DFT results

Crystal & Symmetry & System & Method & Result & experiment \\
\hline
NaCl-type SSc & - & - & DFT (r2SCAN) & phonon-limited resistivity at 300 K along the most conductive direction (r2SCAN, with any spin-orbit correction) 31.75 μΩ·cm & - \\
Nb3SiC & Cmcm & - & r²SCAN+rVV10 & ⟨ε$_2$^inter⟩ (λ = 800–2500 nm) 41.8; volume-normalized absorption cross-section of a small spherical particle in water, averaged over λ = 700–1350 nm 4.2 μm² per μm³; volume-normalized absorption cross-section of a small spherical particle in water, averaged over λ = 400–700 nm 13.2 μm² per μm³ & - \\
FeGaMgO$_4$ & P4$_1$22, no. 91 & (1 0 0) face & DFT (r2SCAN) & surface energy σ 1.70 J m-2 & - \\
FeNi$_2$O$_6$Pd & R3, no. 146 & - & r²SCAN+U & theoretical density 6.22 g/cm3; decomposition energy (negative if stable) 55 meV/atom; N(E$_F$) 0.21 per eV per atom & - \\
RbNaO & P4/nmm & (001) surface & r²SCAN+rVV10 & ionization potential (IP) 1.69 eV & - \\
Ga$_4$SSb$_2$Sn & I-42m, no. 121 & - & Boltzmann equation in r²SCAN+rVV10 & relative coherence contribution to the lattice thermal conductivity at 300 K (BTE, r2SCAN) 1.08 %; κ$_L$ anisotropy (max/min) at 300 K from the r²SCAN phonon BTE 1.26; lattice thermal conductivity along the least conductive direction at 300 K (BTE, r2SCAN) 7.88 W/m-K; mean relative phonon linewidth at 300 K (dispersion-corrected r2SCAN) 1.3 %; BTE-calculated mean phonon thermal conductivity κ$_{ph}$ at 300 K using the r²SCAN functional 9.22 W/m-K & - \\
LiO$_9$P$_3$Pb & P-1, no. 2 & - & r²SCAN+rVV10 & mean atomic volume 12.4 Å3/atom & volume = 12.63 Å³/atom (diffraction) \\
Li$_2$NiO$_8$W$_2$ & P-1, no. 2 & - & r²SCAN+U & mean atomic volume 10.3 Å3/atom & volume = 10.34 Å³/atom (diffraction) \\
Sr2YTaO6 & Fm-3m & - & DFT (r2SCAN) & theoretical density 6.19 g/cm3; decomposition energy (negative if stable) 67 meV/atom; cohesive energy of the solid 6.67 eV/atom & - \\
K$_2$Mo$_3$O$_{10}$ & C2/c, no. 15 & - & r²SCANh & theoretical lowest direct bandgap 4.66 eV; theoretical E$_g$ (with SOC) 4.65 eV; theoretical density 3.59 g/cm3; decomposition energy (negative if stable) -3 meV/atom & density = 3.64 g/cm³ (single crystal, X-ray density, X-ray diffraction) \\
CuCd2(PO4)2 & P-1 & - & r²SCAN+U & formation energy per atom -2.03 eV/atom & - \\
MgO$_8$Te$_3$ & P4$_2$/m, no. 84 & - & DFT (r2SCAN) & high-frequency dielectric constant ε$_∞$ (r2SCAN) 4.82 & - \\